Computed values

In2GaAlAs4 (Pm) / r²SCANh / calculated energy band gap: 0.83 eV
Li2MnF6 (P4_2/mnm) / r2SCAN meta-GGA / largest on-site spin moment: 2.768 μ_B
GeSi2N4 (Pm) / GFN1-xTB (tight binding) / volume per atom: 11.8 Å³ per atom
TiSiO4 (Cmmm), biaxially strained by +1% in the (010) plane / rigid-ion Morse (force field) / volume per atom: 9.5 Å³ per atom
Pb2Sn4SSe5 (Cm) / MACE-MPA-0 (machine-learned potential) (remark: without LO-TO splitting) / highest phonon wavenumber at q = 0 (without LO–TO splitting): 184 cm-1
ZnGeN2 (Pmc2_1) / PET-OMat-S (machine-learned potential) / volume per atom: 11.7 Å³ per atom [experiment: ZnGeN2 (Pna21): volume = 11.40 Å³/atom (diffraction)]
TiSnSe4, ultrathin sheet / DFT (PBEsol) / formation energy per atom: -0.66 eV atom⁻¹
AgLiTaNbO6 (R3), +1% axial strain in the [0001] direction / DFT (PBE) / strain averaged over the two transverse directions: -0.252 %